CaPtWO6 (P312) / HISS / calculated band gap: 4.36 eV
BaPtWO6 (P312) / MS1 / hole mass (harmonic mean over directions): 1.445 m_e
Pt2Si (Fm-3m) / GGA-PBEsol / lowest optical phonon at the zone centre (negative if imaginary): 164.3 cm⁻¹
ordered Ta<sub>0.5</sub>Nb<sub>0.5</sub>Ru (Imma, no. 74) / DFT-LDA (remark: doubtful: it includes the strain energy of another functional's geometry) / energy of formation: -0.23 eV per atom
wurtzite BP (P63mc), -3.6% uniaxial strain along [0001] / DFT-LDA / volume: 11.0 Å³ per atom [experimental value: unstrained BP (F-43m): volume 11.68 Å³/atom (diffraction)]
CuAl2-type In2Cu (I4/mcm) / HSE / volume: 20.0 Å³ per atom
GaInZn<sub>2</sub>Ti<sub>2</sub> (P-6m2, no. 187) / PET-OMAD-S (machine-learned potential) (remark: without LO-TO splitting) / top optical phonon: 257 cm⁻¹
NaRuF6 (P312) / DFT-LDA / net moment: 0.38 μB per atom
PtTe (R-3m), -1.2% uniaxial strain along [1-100] / r2SCAN+rVV10 / density of states within about 0.2 eV of the Fermi level: 0.442 states/eV per atom / mean Fermi velocity: 8.283 10⁵ m/s
Ti2Mo2Se5Te3 (P3m1), +1% biaxial strain in the (0001) plane / r2SCAN+rVV10 / lattice constant a: 3.513 Å / lattice constant c: 26.63 Å / density: 6.215 g/cm³ / mean distance to the nearest neighbour: 2.604 Å / shortest distance from Mo to its first shell of neighbours: 2.564 Å / longest distance from Mo to its first shell of neighbours: 2.727 Å
Cu<sub>2</sub>CaP<sub>2</sub> (I4/mmm, no. 139) / HSE / density of states within about 0.2 eV of the Fermi level: 0.123 states/eV per atom
NO<sub>2</sub> (Im-3, no. 204), under an applied pressure of 3 GPa / HSE06+BSE / binding energy of the lowest direct exciton: 3.374 eV / energy of the lowest bright exciton: 3.351 eV
ZnAu<sub>2</sub>Ba<sub>2</sub> (Immm, no. 71), using the Ba<sub>2</sub>Rh<sub>2</sub>Zn cell parameters / r²SCAN / electron-phonon coupling constant λ: 0.456 / electrons' mean free path at 300 K: 5.968 nm
MoCrLa<sub>2</sub>O<sub>8</sub> (C2, no. 5) / PBEsol+DMFT / largest lasting moment of a d shell in the paramagnet: 1.842 μB / largest instantaneous moment of a d shell: 2.237 μB
Cd<sub>3</sub>S<sub>2</sub>Se (C2/c, no. 15) / GGA-PBEsol (remark: without LO-TO splitting) / top optical phonon: 256 cm⁻¹
InSc<sub>2</sub>Y<sub>3</sub>N<sub>6</sub> (P3m1, no. 156) / GGA-PBEsol / energy of formation: -1.54 eV per atom
ordered In<sub>0.75</sub>Ga<sub>0.25</sub>P (R-3m, no. 166) / AM05 / density of states within about 0.2 eV of the Fermi level: 0.527 states/eV per atom
PdRb<sub>2</sub>O<sub>2</sub> (Immm, no. 71) / GGA-PBEsol / volume: 17.5 Å³ per atom
PdCs<sub>2</sub>O<sub>2</sub> (Cmc2<sub>1</sub>, no. 36) / r²SCAN / calculated smallest direct gap: 1.067 eV
MgCuAgSiTe<sub>4</sub> (I-4, no. 82) / PET-OMat-S (machine-learned potential) / shear modulus (Hill average): 17.25 GPa / Young's modulus (Hill average): 45.67 GPa / elastic constant C11: 58.70 GPa / elastic constant C12: 37.43 GPa / elastic constant C13: 34.69 GPa / elastic constant C33: 57.14 GPa
Ba3LaY3O9 (R3) / r²SCAN / static permittivity: 19.5
Al<sub>3</sub>B<sub>2</sub>As<sub>5</sub> (Imm2, no. 44) / DFT-LDA / energy of formation: -0.18 eV per atom
CdCu<sub>2</sub>GeS<sub>2</sub>Se<sub>2</sub> (Fmm2, no. 42), -2.4% (001) biaxial strain / GGA-PBEsol / energy relative to the unstrained cell: 6.301 meV/atom / mean in-plane stress, positive in tension: -2.043 GPa
TlHgInCl6 (P312) / GGA-PBEsol / lowest optical phonon at the zone centre (negative if imaginary): 29.21 cm⁻¹ / mean electronic relative permittivity: 3.700 / long-wavelength refractive index (mean over directions): 1.923
AlK<sub>2</sub>H<sub>5</sub> (P4/mmm, no. 123) / r²SCAN / calculated smallest direct gap: 3.149 eV
Ni<sub>2</sub>CoMnTe<sub>8</sub> (C2/m, no. 12) / DFT-LDA (remark: not the ground state; doubtful: it includes the strain energy of another functional's geometry) / energy of mixing from CoNiTe4 and MnNiTe4 in the P2/m structure: 5.089 meV/atom
AgIr<sub>2</sub>Cd<sub>2</sub>Mg (I4mm, no. 107) / SevenNet-0 (machine-learned potential) (remark: doubtful: it relaxed to a cell whose proportions differ from the given one's by over 8%) / energy of formation: 0.00 eV per atom
NiAs-type MgTe (P63/mmc), +0.5% biaxial strain in the (0001) plane / GW (G0W0@r2SCAN) / calculated smallest direct gap: 3.158 eV [experimental value: unstrained MgTe (F-43m): band gap 3.6 eV]
Ta<sub>6</sub>C<sub>5</sub> (C2/m, no. 12), +1% (001) biaxial strain / r²SCAN / density of states within about 0.4 eV of the Fermi level: 0.309 states/eV per atom / energy relative to the unstrained cell: 4.005 meV/atom / mean in-plane stress, positive in tension: 5.189 GPa
Ti<sub>6</sub>P (P-31m, no. 162) / HSE (remark: without LO-TO splitting) / top optical phonon: 478 cm⁻¹
FeInB<sub>2</sub>O<sub>6</sub> (R-3, no. 148) / r²SCAN (remark: not the ground state) / lowest optical phonon at the zone centre (negative if imaginary): 178.4 cm⁻¹
InZn<sub>2</sub>CoMg<sub>2</sub> (C2/m, no. 12) / DFT-LDA / density of states within about 0.2 eV of the Fermi level: 0.478 states/eV per atom